| crystal | space group | case | theory | remark | result | experiment |
|---|---|---|---|---|---|---|
| WSeBr4 | I4 | - | GW (G0W0@r2SCAN) | - | theoretical electronic band gap 2.5 eV | - |
| CrHfS3 | Pna21 | - | DFT (r2SCAN) | - | magnetic moment per atom 0.0 Bohr magnetons per atom | - |
| Li4Pt5O12 | P-1 | - | DFT (r2SCAN) | - | O Bader charge -0.96 e | - |
| Ti6TlSb | Pm-3 | - | DFT (r2SCAN) | the magnetic order is undecided | max. atomic moment 0.80 Bohr magnetons; Js 0.54 T; magnitude of the spin polarization at the Fermi level 10 %; lowest energy among non-FM spin configurations, referenced to FM 3 meV per magnetic atom | - |
| CaPb2TeO6 | R-3 | - | DFT (r2SCAN) | - | theoretical direct band gap 3.57 eV | - |
| beta-platinum(IV) oxide | - | - | DFT (PBE) | - | bulk modulus K 205 GPa | PtO2 (Pa-3): bulk modulus = 314 GPa |
| vanadium(III) oxybromide | Pmmn | - | DFT (PBE) | - | volume per atom 21 Å³ per atom | volume = 17.92 Å³/atom (diffraction) |
| IrGe | P63/mmc | - | DFT (r2SCAN) | - | modulus of elasticity in shear 77 GPa; elastic modulus (E) 206 GPa | - |
| CsCr2F6 | Imma | - | PBE+U | - | volume per atom 17 Å³ per atom | - |
| LaPdO3 | R-3c | - | DFT (r2SCAN) | - | formation energy from the elements -2.1 eV atom⁻¹ | - |
| YScSe3 | R3c | - | r2SCAN+rVV10 | - | volume per atom 26 Å³ per atom | - |
| potassium azide | C2/m | - | DFT (r2SCAN) | - | volume per atom 17 Å³ per atom | KN3 (I4/mcm): volume = 16.62 Å³/atom (diffraction) |
| ScCo3C | Cmcm | - | DFT (r2SCAN) | - | max. atomic moment 2.01 Bohr magnetons; Js 0.00 T; magnitude of the spin polarization at the Fermi level 0.0 %; lowest energy among non-FM spin configurations, referenced to FM -84 meV per magnetic atom | - |
| RbNaPbSe2 | I-4m2 | - | r2SCAN+rVV10 | - | magnetic moment per atom 0.0 Bohr magnetons per atom | - |
| CsKNiAs2 | Cmcm | - | DFT (r2SCAN) | - | mass density 4.41 g/cc; formation energy ΔEcp relative to the most competing phases -17 meV atom⁻¹; cohesive energy (E_coh) 2.94 eV atom⁻¹ | - |
| CuAuI2 | Cmme | - | r2SCAN+rVV10, under hydrostatic pressure | - | bulk modulus B under hydrostatic conditions 19 GPa | - |
| Mn2Fe2SiP | P-6 | - | DFT (r2SCAN) | - | max. atomic moment 3.12 Bohr magnetons; Js 1.53 T; magnitude of the spin polarization at the Fermi level 41 %; lowest energy among non-FM spin configurations, referenced to FM 82 meV per magnetic atom | - |
| UAsTe | I4/mmm | - | r2SCAN+rVV10 | - | mass density 9.59 g/cc; formation energy ΔEcp relative to the most competing phases -53 meV atom⁻¹; cohesive energy (E_coh) 4.85 eV atom⁻¹; electronic density of states at the Fermi level N(EF) 0.54 per eV per atom | density = 9.836 g/cm³ (UGeTe type, X-ray diffraction) |
| YHCl2 | P63/mmc | - | rev-vdW-DF2 | - | volume per atom 19 Å³ per atom | - |
| Heusler Cu2ZrAl | - | - | DFT (r2SCAN) | - | mass density 6.82 g/cc; formation energy ΔEcp relative to the most competing phases 7 meV atom⁻¹; cohesive energy (E_coh) 4.66 eV atom⁻¹; electronic density of states at the Fermi level N(EF) 0.30 per eV per atom | - |
| RbVMoCl6 | P3m1 | - | r2SCAN+U | - | mass density 2.65 g/cc | - |
| W9O24Cl5 | P2 | spin-restricted | DFT (r2SCAN) | - | theoretical electronic band gap 0.0 eV | - |
| TlCu2S2 | I4/mmm | - | DFT (r2SCAN) | - | formation energy from the elements -0.4 eV atom⁻¹ | - |
| BaCu2Sb2 | I4/mmm | - | r2SCAN+rVV10 | - | volume per atom 24 Å³ per atom | - |